First-principles data

Measurements on BaS (Fm-3m) find a volume of 32.58 Å³/atom (diffraction). With DFT-r2SCAN, we obtain for B1 BaS a volume of 33.2 Å³ per atom. In the lab, SnS (orthorhombic, Pnma) shows a band gap of 1.1 eV (approximate). Calculations on NaCl-type SnS with DFT-HSE06 yield a calculated band gap of 0.00 eV. With DFT-r2SCAN, we obtain for BaSnBi₂ (space group P4/mmm, No. 123) a calculated band gap of 0.00 eV. Calculations on Co₅B₂P (space group I4/mcm, No. 140) with DFT-PBEsol yield a formation energy of -0.44 eV per atom. Calculations on AgCdCrF₅ (space group Pmmm, No. 47) with r2SCAN+U yield a volume of 17.8 Å³ per atom. With DFT-HSE06, we obtain for Mg₂TcO₄ (space group Imma, No. 74) a net magnetic moment of 0.00 μB per atom. Calculations on Zr₃Os₄Si₂ (space group P-62m, No. 189) with DFT-PBE yield a density of 12.07 g/cm³, an energy above competing phases of 75 meV/atom, a cohesive energy of 7.44 eV/atom and a states at Fermi level of 0.71 per eV per atom. Calculations on BaAu₂O₄ (space group I4₁/a, No. 88) with DFT-PBE yield a density of 8.92 g/cm³ and a cohesive energy of 4.01 eV/atom. Calculations on LiBeB₃N₄ (space group R3m, No. 160) with r2SCANh yield a calculated band gap of 4.88 eV. With DFT-HSE06, we obtain for LiLuTe₂ (space group R-3m, No. 166) a volume of 27.8 Å³ per atom. Calculations on Pd₂PtCu (space group P4₂/mmc, No. 131) with DFT-r2SCAN (remark: the magnetic order is undecided) yield a net magnetic moment of 0.14 μB per atom. With DFT-r2SCAN, we obtain for Ta₃Fe₅B₂ (space group P4/mbm, No. 127) (remark: the magnetic order is undecided) a net magnetic moment of 0.04 μB per atom. Calculations on TcGaGe (space group I4mm, No. 107) with DFT-r2SCAN yield a net magnetic moment of 0.00 μB per atom. Calculations on Sr5Ge3 (space group I4/mcm) with DFT-r2SCAN yield a density of 4.14 g/cm³, an energy above competing phases of 7 meV/atom, a cohesive energy of 3.24 eV/atom and a states at Fermi level of 0.25 per eV per atom. Measurements on SiO2 (P3221) find a volume of 12.57 Å³/atom (diffraction). With DFT-r2SCAN, we obtain for SiO₂ (space group I4/m, No. 87) a volume of 9.4 Å³ per atom. With r2SCAN+U, we obtain for MnTi₃O₆ (space group C2/c, No. 15) a density of 4.43 g/cm³ and an energy above competing phases of 29 meV/atom. Calculations on V₃O₅F (space group Pmn2₁, No. 31) with DFT-PBE yield a bulk modulus of 192 GPa. Calculations on V₂O₅ (space group Fdd2, No. 43) with DFT-r2SCAN yield an electron self-trapping energy of 0.27 eV and a depth of the self-trapped electron's level of 0.79 eV. Calculations on Sc2Ir2In (space group P4/mbm) with DFT-r2SCAN yield a formation energy of -0.78 eV per atom. With DFT-r2SCAN, we obtain for B₈Se₁₂S₃I₆ (space group P2₁/m, No. 11) a net magnetic moment of 0.00 μB per atom. With DFT-HSE06, we obtain for Ba₅OTe₄ (space group P4/nmm, No. 129) a calculated least direct gap of 2.41 eV. Calculations on NaMnF₄ (space group C2/m, No. 12) (compare: structure) with RPBE against the same structure yield an energy in RPBE above the lower structure in its try's report of 10 meV per atom. Calculations on CsRbO (space group R3m, No. 160) with AFQMC on cohesion (with the RPA's size correction) yield a cohesive energy by AFQMC of 2.51 eV per atom and a share of the cohesive energy that comes from correlation of 66 %. With DFT-HSE06, we obtain for LiBrO₄ (space group P2/c, No. 13) a calculated band gap of 1.92 eV. With LAK, we obtain for Li₅SiP₃ (space group Imm2, No. 44) a volume of 15.9 Å³ per atom. Calculations on LiCr₁₅O₁₆ (space group Pmmm, No. 47) with r2SCAN+U yield a formation energy of -1.89 eV per atom. When KFeF4 (Cmcm) is measured, the Néel temperature is 137 K. With r2SCAN linear response, Monte Carlo, we obtain for KFeF4 (space group Cmcm) a Néel temperature by linear response of 195 K. With DFT-r2SCAN, we obtain for YCuAl (space group Cmcm, No. 63) a formation energy of -0.41 eV per atom. Calculations on AgHgF₈ (space group P-1, No. 2) with DFT-PBE yield a density of 4.33 g/cm³ and a cohesive energy of 2.06 eV/atom. With DFT-r2SCAN, we obtain for Co₅F₁₄ (space group C2, No. 5) a net magnetic moment of 0.16 μB per atom. With r2SCAN+U, we obtain for AgNi(HF2)F4 (space group P-1) a volume of 12.3 Å³ per atom. With r2SCAN+rVV10, we obtain for Na₂PdO₂ (space group Immm, No. 71) a volume of 12.6 Å³ per atom.